DFT results

We ran TASK on Co3Sn2S2 in R-3m and found that its largest spin moment on one atom is 1.261 μB. In experiments on Co3Sn2S2 (R-3m), the ordered moment is 0.28 μB (for Co, roughly, at 8 K, by neutron diffraction, on co-aligned single crystals).